tungsten aluminum boride MAB phase, (111) surface plane by DFT (r2SCAN) => E_vac − EF 4.41 eV
tetragonal DyFeNiSi2 (I-4m2, tetragonal), no spin by DFT (r2SCAN) => crystal density 7.60 g/cm³, DOS at the Fermi level 0.432 per eV per atom
YbPtGa (Pnma) by DFT (r2SCAN) => cell volume per atom 19.2 Å³/atom
wittichenite (BiCu3S3) by r²SCAN+rVV10 => enthalpy of formation -0.29 eV per atom [expt.: formation enthalpy = -210 kJ/mol (at 298 K, by electromotive force measurements)]
orthorhombic Gd2Ni2Pb (Cmmm, orthorhombic) by DFT (r2SCAN) => maximum local moment m_max 7.09 μ_B, magnetisation μ0M 0.00 T, magnitude of the spin polarisation of the Fermi-level density of states 0.0 %, energy advantage of parallel spin alignment over the best alternative arrangement -5 meV per magnetic atom
L21 Ru2VGe by DFT (r2SCAN) (remark: the magnetic order is undecided) => net magnetization 0.25 μB/atom
SiO2 molecular sieve with AFI topology at 1 bar and 355 K, 10% SF6 in N2, emptied to 0.02 bar by VASP (PBE-D3) => share released 28.5 %
monoclinic Rb3GdO3 (C2/m, monoclinic) by DFT (r2SCAN) => calculated bandgap energy 2.41 eV
AcZrTa5W3 (P4/nmm), (001) surface by DFT (r2SCAN) => specific surface energy 0.50 J/m²
α-zirconium nitride bromide by rev-vdW-DF2 => cell volume per atom 21.6 Å³/atom [expt.: volume = 21.37 Å³/atom (diffraction)]
orthorhombic BaGe (barium monogermanide) (Cmcm, orthorhombic) by DFT-PBE => enthalpy of formation -0.62 eV per atom
orthorhombic Ba2Pt2H (Pmmn, orthorhombic), (001) surface plane by DFT (r2SCAN) => E_vac − EF 1.94 eV
orthorhombic MgPdPt (Cmmm, orthorhombic) by DFT (r2SCAN) => crystal density 11.68 g/cm³, energy above the convex hull of competing phases 26 meV per atom, cohesion energy 4.46 eV per atom, DOS at the Fermi level 0.47 per eV per atom
cubic SrPo (strontium polonide) (Fm-3m, cubic) by r²SCAN+rVV10 => net magnetization 0.00 μB/atom
tetragonal PaRhSi3 (I4mm, tetragonal) by DFT (r2SCAN) => maximum local moment m_max 0.50 μ_B, magnetisation μ0M 0.08 T, magnitude of the spin polarisation of the Fermi-level density of states 30 %, energy advantage of parallel spin alignment over the best alternative arrangement 13 meV per magnetic atom
BaAcAg2 (P21/m) by DFT (r2SCAN) => net magnetization 0.00 μB/atom
orthorhombic VFeAs2 (Pmn21, orthorhombic) by DFT (r2SCAN) => energy above the convex hull of competing phases 26 meV per atom, DOS at the Fermi level 0.25 per eV per atom
orthorhombic Cr2RuC2 (Cmcm, orthorhombic) by DFT (r2SCAN) => cell volume per atom 9.9 Å³/atom
HgTh(AsO4)2 (I-4) by r²SCAN+rVV10 => maximum eigenvalue of the hole effective-mass tensor 4.40 m_0, VB1–VB2 splitting at the VBM 0.29 eV, minimum interband spacing to the next-higher band over near-edge electron states 2.79 eV, smallest energy separation to the next band among states near the valence band maximum 0.00 eV
hexagonal LaPtP (P-6m2, hexagonal) by DFT (r2SCAN) => enthalpy of formation -1.55 eV per atom
monoclinic K2CdP2O7 (C2/c, monoclinic) by r²SCAN+U, scaled to measurement => Eem(Mn²⁺) from r²SCAN+U 2.17 eV
orthorhombic RhIn2 (Fddd, orthorhombic) by DFT (r2SCAN) => crystal density 9.30 g/cm³, energy above the convex hull of competing phases 16 meV per atom, cohesion energy 3.83 eV per atom, DOS at the Fermi level 0.48 per eV per atom
monoclinic NiPtO4 (P2/m, monoclinic) by r²SCAN+rVV10 => enthalpy of formation -0.74 eV per atom
GaP with 4×10¹³ cm⁻³ Mg at +0.42% strain by effective-mass theory with HSE06 parameters and dopant level => impurity ionization energy 45.4 meV, root-mean-square radius √⟨r²⟩ 2.49 nm
orthorhombic PbHg2F6 (Immm, orthorhombic) by hybrid DFT (HSE06) => calculated bandgap energy 3.35 eV
monoclinic Cs2SiS3 (C2/m, monoclinic), P_S center by the study of a defect (r²SCAN+rVV10, against HSE06's band edges) => formation energy of the defect with the Fermi level at mid-gap, under growth conditions that favour it 0.62 eV
cubic ZnSc2O4 (Fd-3m, cubic) by DFT (r2SCAN) => crystal density 4.38 g/cm³, energy above the convex hull of competing phases 41 meV per atom, cohesion energy 6.17 eV per atom
BeNiF6 (P-1) by r²SCAN+rVV10 => enthalpy of formation -2.31 eV per atom
trigonal In2Zr4N5 (P-3m1, trigonal) by DFT (r2SCAN) => net magnetization 0.00 μB/atom
monoclinic TlInO2Cl2 (P21/m, monoclinic) by r²SCAN+rVV10 => enthalpy of formation -1.30 eV per atom
tetragonal VAu4 (I4/m, tetragonal), (121) surface plane by PET-MAD, on a structure that it relaxed and DFT didn't => O adsorption energy from a machine-learned potential (structure relaxed with the same potential) -1.34 eV, energy of adsorption of OH from a machine-learning force field (MLFF) at the MLFF-relaxed geometry -1.41 eV, ΔE_ads(O) − ΔE_ads(OH) (MLIP energies, MLIP-relaxed geometry) 0.06 eV
MgPdAs (F-43m) by DFT (r2SCAN) => enthalpy of formation -0.59 eV per atom